Relaxed structures from a DFT study of Pb on Si's site in ZrSiO4 (I41/amd)

They can include metastable forms and reference structures, such as a clean host or a free molecule. Learned potentials proposed many of the starting structures, and made any amorphous part.

A periodic cell (O64PbSi15Zr16), relaxed in DD-RSH-CAM with forces of up to 0.28 eV/Å left:
96
Lattice="6.6226 -6.6226 5.988 6.6226 6.6226 5.988 -6.6226 -6.6226 5.988" pbc="T T T"
O -1.2 -1.603 2.663
O 1.211 -1.593 2.66
Si 0.006 -1.642 3.737
Zr 3.379 1.653 3.823
O 3.319 -2.853 4.162
O 3.348 -0.441 4.169
O 0.009 -2.868 4.797
O 0.009 -0.46 4.847
Zr 0.008 -4.967 5.235
Si 3.325 -1.649 5.237
O -4.506 -4.969 5.636
O 4.516 -4.965 5.628
O -2.095 -4.968 5.678
O 2.107 -4.965 5.676
O 4.562 1.657 5.689
O 2.141 1.65 5.806
O 2.12 -1.657 6.31
O 4.536 -1.626 6.302
Zr 6.628 -1.591 6.646
Si -3.319 -4.968 6.739
Si 3.332 -4.968 6.735
Zr 0.009 -1.679 6.708
Zr 6.628 4.928 6.658
O 6.613 -6.29 6.822
O 6.627 -3.622 6.8
Si 3.375 1.655 6.803
O 0.006 -6.167 7.129
O 0.008 -3.765 7.132
O 6.631 0.46 7.172
O 6.631 2.863 7.171
O -3.363 -6.17 7.818
O 3.37 -6.174 7.81
O -3.367 -3.763 7.814
O 3.384 -3.764 7.813
O 3.394 0.44 7.862
O 3.389 2.869 7.862
Zr -3.315 -8.267 8.229
Zr 3.328 -8.27 8.229
Si 0.011 -4.967 8.212
Pb 6.657 -4.933 8.228
Zr 3.329 -1.666 8.228
Si 6.629 1.663 8.25
O -1.208 -8.204 8.598
O 1.22 -8.206 8.597
O -1.208 -1.722 8.602
O 1.223 -1.722 8.602
O 5.427 -1.717 8.642
O 7.834 -1.718 8.645
O -1.192 -4.965 9.288
O 1.214 -4.964 9.288
O 5.429 1.656 9.332
O 7.832 1.657 9.328
O 5.3 -4.988 9.643
Si 0.007 -8.221 9.658
O 7.972 -4.979 9.654
Si 0.008 -1.705 9.661
Si 6.63 -1.671 9.721
Zr 3.273 -4.968 9.806
Zr 3.339 1.657 9.753
Zr 9.918 1.657 9.753
O 3.313 -9.479 10.154
O 3.291 -7.066 10.155
O 3.293 -2.869 10.155
O 9.97 -2.873 10.155
O 3.318 -0.458 10.151
O 9.942 -0.457 10.151
O 0.004 -9.456 10.653
O 0.008 -0.474 10.663
O 0.008 -7.033 10.771
O 0.007 -2.893 10.772
O 6.628 -2.86 10.821
O 6.629 -0.447 10.781
Zr 0.006 -11.592 11.082
Si 3.311 -8.273 11.224
Zr 0.012 -4.958 11.221
Si 3.312 -1.662 11.225
Si 9.946 -1.664 11.224
Zr 6.631 -4.973 11.364
O 2.078 -4.967 11.678
O 4.5 -4.965 11.786
O 4.517 -8.277 12.297
O 2.102 -8.247 12.293
O 2.103 -1.681 12.293
O 4.518 -1.658 12.297
O 8.739 -1.661 12.294
O 11.153 -1.681 12.293
Zr 6.631 -1.635 12.693
Si 3.268 -4.966 12.787
O 6.627 -6.192 13.174
O 6.629 -3.745 13.173
O 3.252 -6.181 13.847
O 3.251 -3.751 13.847
Zr 3.31 -8.288 14.218
Si 6.63 -4.967 14.22
O 5.403 -4.967 15.263
O 7.854 -4.969 15.263

A periodic cell (O64PbSi15Zr16, charge -1, net moment 1 μB), relaxed in DD-RSH-CAM with forces of up to 0.12 eV/Å left:
96
Lattice="6.6226 -6.6226 5.988 6.6226 6.6226 5.988 -6.6226 -6.6226 5.988" pbc="T T T"
O -1.198 -1.621 2.661
O 1.224 -1.604 2.698
Si -0.002 -1.655 3.746
O 1.427 1.232 3.794
Zr 3.387 1.631 3.882
O 3.324 -2.879 4.179
O 3.415 -0.477 4.158
O 0 -2.899 4.791
O -0.082 -0.524 4.903
Zr -0.002 -4.977 5.236
Si 3.314 -1.66 5.237
O 4.451 -5.055 5.569
O -2.112 -4.96 5.677
O 2.074 -4.974 5.682
O -4.535 -4.924 5.671
O 4.576 1.654 5.715
O 2.153 1.726 5.856
O 2.094 -1.651 6.292
O 4.499 -1.559 6.314
Zr 6.604 -1.587 6.59
Si 3.319 -4.976 6.725
O 6.208 -3.548 6.679
Zr -0.006 -1.693 6.723
Zr 6.628 5.037 6.691
Si -3.325 -4.974 6.75
Si 3.391 1.675 6.829
O 6.589 -6.218 6.905
O 0 -6.173 7.133
O -0.003 -3.773 7.14
O 6.628 0.477 7.155
O 6.639 2.887 7.172
O -3.317 -6.198 7.796
O 3.354 -6.171 7.811
O -3.362 -3.781 7.848
O 3.371 -3.75 7.775
O 3.375 0.455 7.882
O 3.42 2.887 7.886
Zr -3.312 -8.268 8.23
Zr 3.345 -8.254 8.23
Si 0.03 -4.976 8.226
Pb 6.959 -4.639 8.232
Zr 3.329 -1.662 8.226
Si 6.62 1.679 8.236
O -1.194 -8.221 8.579
O 1.239 -8.176 8.574
O -1.213 -1.714 8.621
O 1.216 -1.706 8.611
O 7.815 -1.713 8.612
O 5.399 -1.668 8.665
O -1.173 -4.968 9.304
O 1.24 -4.957 9.287
O 5.423 1.648 9.328
O 7.824 1.646 9.32
Si 0.027 -8.205 9.631
O 5.379 -5.007 9.554
Si 0.005 -1.692 9.678
Si 6.623 -1.677 9.71
Zr 9.902 1.643 9.739
Zr 3.391 -4.968 9.77
Zr 3.319 1.663 9.764
O 3.303 -2.863 10.145
O 9.907 -0.478 10.125
O 3.314 -9.477 10.154
O 3.312 -7.068 10.165
O 9.943 -2.881 10.163
O 3.296 -0.446 10.169
O 0.077 -9.443 10.603
O 0.006 -7.02 10.746
O -0.002 -0.46 10.685
O 0.012 -2.871 10.783
O 6.674 -2.886 10.789
O 6.637 -0.463 10.784
Zr -0.057 -11.586 11.125
Si 3.309 -8.279 11.228
Zr 0.047 -4.925 11.222
Si 3.311 -1.664 11.225
Si 9.94 -1.665 11.22
Zr 6.633 -5.032 11.321
O 2.102 -4.962 11.665
O 4.514 -4.976 11.762
O 2.092 -8.275 12.285
O 4.496 -8.312 12.323
O 2.109 -1.67 12.302
O 4.529 -1.677 12.279
O 8.742 -1.659 12.295
O 11.151 -1.661 12.282
Zr 6.636 -1.653 12.683
Si 3.282 -4.968 12.769
O 6.628 -6.193 13.176
O 6.627 -3.747 13.162
O 3.259 -6.186 13.827
O 3.268 -3.759 13.837
Zr 3.301 -8.296 14.218
Si 6.635 -4.962 14.218
O 5.403 -4.969 15.26
O 7.849 -4.969 15.274

A periodic cell (O64PbSi15Zr16, charge -2), relaxed in DD-RSH-CAM with forces of up to 0.15 eV/Å left:
96
Lattice="6.6226 -6.6226 5.988 6.6226 6.6226 5.988 -6.6226 -6.6226 5.988" pbc="T T T"
O -1.195 -1.623 2.651
O 1.229 -1.613 2.718
Si -0.014 -1.661 3.75
O 1.445 1.033 3.924
Zr 3.335 1.605 3.916
O 3.483 -0.505 4.141
O 3.322 -2.897 4.191
O -0.005 -2.917 4.783
O -0.174 -0.563 4.925
Zr -0.007 -4.986 5.235
Si 3.308 -1.664 5.232
O 4.42 -5.098 5.548
O -2.109 -4.982 5.67
O 2.063 -4.979 5.686
O -4.525 -4.901 5.676
O 4.565 1.643 5.716
O 2.162 1.863 5.904
O 2.072 -1.635 6.267
O 4.464 -1.524 6.333
O 6.078 -3.535 6.627
Zr 6.574 -1.641 6.571
Si 3.315 -4.978 6.722
Zr -0.025 -1.702 6.728
Zr 6.625 5.082 6.684
Si -3.312 -4.968 6.755
O 6.59 -6.204 6.913
Si 3.403 1.708 6.851
O -0.006 -6.176 7.134
O -0.015 -3.778 7.146
O 6.614 0.471 7.141
O 6.634 2.892 7.175
O -3.342 -6.197 7.793
O 3.362 -6.166 7.813
O -3.276 -3.765 7.836
O 3.352 -3.74 7.757
O 3.354 0.47 7.881
O 3.472 2.904 7.919
Zr -3.307 -8.266 8.232
Zr 3.35 -8.243 8.231
Si 0.022 -4.982 8.236
Pb 7.137 -4.547 8.223
Zr 3.325 -1.655 8.23
Si 6.616 1.668 8.222
O -1.185 -8.227 8.566
O 1.25 -8.153 8.559
O -1.215 -1.702 8.625
O 1.216 -1.71 8.61
O 7.812 -1.675 8.607
O 5.384 -1.673 8.676
O -1.174 -4.986 9.322
O 1.244 -4.96 9.284
O 5.425 1.633 9.326
O 7.822 1.637 9.31
O 5.418 -4.978 9.533
Si 0.039 -8.197 9.614
Si 0.007 -1.689 9.681
Si 6.62 -1.674 9.703
Zr 9.896 1.631 9.725
Zr 3.456 -4.963 9.764
Zr 3.313 1.668 9.774
O 3.304 -2.864 10.144
O 9.9 -0.485 10.118
O 3.322 -9.472 10.162
O 3.314 -7.066 10.166
O 9.924 -2.884 10.153
O 3.284 -0.444 10.168
O 0.125 -9.444 10.565
O 0 -7.031 10.742
O 0.002 -0.455 10.682
O 0.009 -2.87 10.781
O 6.691 -2.88 10.787
O 6.632 -0.466 10.785
Zr -0.09 -11.559 11.159
Si 3.301 -8.276 11.232
Zr 0.054 -4.93 11.223
Si 3.305 -1.663 11.221
Si 9.934 -1.67 11.213
Zr 6.66 -5.062 11.297
O 2.105 -4.96 11.662
O 4.515 -4.982 11.756
O 2.083 -8.288 12.285
O 4.481 -8.308 12.334
O 2.109 -1.67 12.305
O 4.525 -1.672 12.274
O 8.745 -1.651 12.293
O 11.148 -1.666 12.273
Zr 6.64 -1.665 12.678
Si 3.283 -4.967 12.762
O 6.646 -6.195 13.179
O 6.615 -3.74 13.17
O 3.264 -6.188 13.819
O 3.273 -3.755 13.83
Zr 3.292 -8.303 14.216
Si 6.638 -4.958 14.221
O 5.398 -4.97 15.257
O 7.855 -4.963 15.274

A periodic cell (O64PbSi15Zr16, charge +1, net moment 1 μB), relaxed in DD-RSH-CAM with forces of up to 0.16 eV/Å left:
96
Lattice="6.6226 -6.6226 5.988 6.6226 6.6226 5.988 -6.6226 -6.6226 5.988" pbc="T T T"
O -1.213 -1.612 2.662
O 1.205 -1.586 2.686
Si -0.015 -1.64 3.745
O 1.409 1.387 3.745
Zr 3.457 1.617 3.893
O 3.292 -2.876 4.164
O 3.375 -0.463 4.179
O -0.003 -2.868 4.806
O -0.087 -0.46 4.861
Zr 0.011 -4.973 5.231
Si 3.296 -1.671 5.24
O 4.474 -5.008 5.601
O -4.552 -4.957 5.698
O 2.085 -4.984 5.683
O -2.107 -4.948 5.682
O 4.576 1.646 5.73
O 2.149 1.659 5.832
O 2.083 -1.648 6.306
O 4.496 -1.623 6.312
Zr 6.583 -1.536 6.62
Si -3.312 -5.001 6.741
Si 3.32 -4.973 6.737
Zr -0.016 -1.692 6.727
Zr 6.614 5.02 6.706
O 6.381 -3.587 6.804
Si 3.377 1.656 6.835
O 6.626 -6.192 6.949
O -0.007 -6.174 7.137
O 0 -3.77 7.134
O 6.644 0.484 7.174
O 6.633 2.892 7.179
O -3.316 -6.2 7.814
O 3.346 -6.162 7.838
O -3.527 -3.815 7.846
O 3.335 -3.762 7.809
O 3.373 0.444 7.889
O 3.391 2.872 7.883
Pb 7.225 -4.651 8.131
Zr -3.323 -8.29 8.231
Zr 3.32 -8.272 8.234
Si 0.013 -4.969 8.211
Zr 3.303 -1.659 8.235
Si 6.621 1.69 8.252
O -1.212 -8.22 8.595
O 1.212 -8.193 8.607
O 7.79 -1.827 8.622
O -1.233 -1.726 8.626
O 1.194 -1.704 8.626
O 5.385 -1.642 8.645
O 1.213 -4.958 9.294
O -1.185 -4.94 9.292
O 5.425 1.655 9.341
O 7.825 1.656 9.33
O 5.438 -4.921 9.429
Si -0.005 -8.215 9.665
Si -0.017 -1.693 9.691
Si 6.588 -1.698 9.711
Zr 9.903 1.645 9.74
Zr 3.227 -4.969 9.756
Zr 3.322 1.658 9.764
O 3.307 -2.882 10.149
O 9.888 -0.483 10.125
O 3.287 -9.475 10.158
O 3.319 -7.053 10.166
O 9.957 -2.897 10.168
O 3.285 -0.453 10.176
O -0.006 -9.44 10.674
O 6.576 -2.969 10.722
O -0.033 -0.463 10.713
O -0.018 -7.007 10.762
O -0.002 -2.875 10.798
O 6.644 -0.502 10.797
Zr -0.066 -11.609 11.11
Si 3.291 -8.273 11.232
Si 3.302 -1.672 11.23
Si 9.924 -1.674 11.225
Zr 0.039 -4.915 11.256
Zr 6.66 -5.019 11.388
O 2.1 -4.962 11.657
O 4.516 -4.98 11.689
O 4.481 -8.323 12.328
O 2.072 -8.244 12.291
O 2.098 -1.683 12.309
O 4.522 -1.684 12.286
O 8.716 -1.692 12.295
O 11.132 -1.648 12.297
Si 3.308 -4.974 12.746
Zr 6.617 -1.643 12.711
O 6.62 -6.194 13.191
O 6.63 -3.754 13.169
O 3.273 -6.191 13.811
O 3.292 -3.771 13.82
Zr 3.294 -8.277 14.221
Si 6.63 -4.964 14.236
O 5.393 -4.975 15.266
O 7.839 -4.967 15.296
